covellite copper(II) sulphide, +3.6% uniaxial strain along [0001] by r²SCAN+D3(BJ) → calculated electronic band gap 0.00 eV
Hf2SSe3 [P3m1] by r²SCAN+rVV10 → calculated electronic band gap 0.78 eV [lab value: Hf2SSe3 (alloy, P-3m1): band gap = 1.35 eV (300 K, optical absorption edge)]